Task: estimate the DFT (LDA) result for 1T-TiTe2.
Answer: theoretical band gap E_g 0.00 eV
Measurements on it find a band gap of 0 eV (metallic, no gap).

Task: estimate the PET-OMat-S (machine-learned potential) result for rhombohedral Co1 Ru1 Si2 Ta2 (space group No. 166).
Answer: ΔE_f -0.21 eV/atom

Task: estimate the DFT-PBEsol result for Cd substituting for Li (14-fold site) in Li3MgAl4 (space group P-4m2) (1 in 12) (remark: doubtful: the cells may differ in a second way, such as a distortion that only some of them made, so their differences needn't come from the stated change).
Answer: average nearest-neighbor distance at the 14-coordinate dopant site 3.016 Å

Task: estimate the MACE-MPA-0 (machine-learned potential) result for tetragonal In1 Np2 Rh2 (space group No. 127).
Answer: ΔE_f -0.29 eV/atom

Q: What does PET-OMat-S (machine-learned potential) give for the (001) surface of TiPtAu (space group P4/nmm) (8.5 Å film)?
A: The surface energy γ is 1.47 J/m2.

Q: What does SOGGA give for a rhombohedral ordered PbSe0.5Te0.5(11-20) slab (space group No. 160) (8.7 Å film)?
A: The EA is 3.52 eV.

Q: What does DFT-r2SCAN give for a Pb_Nb center in hexagonal Au2 Nb1 (space group No. 191) (1 in 9)?
A: The average DOS within approximately ±0.4 eV of the Fermi level is 0.452 states/eV per atom.

Q: What does DFT-r2SCAN give for a Zn_Sc[0] center in hexagonal Co2 Sc3 Zn3 (space group No. 189) (24-atom cell, from the pure elements)?
A: The formation enthalpy is 1.24 eV.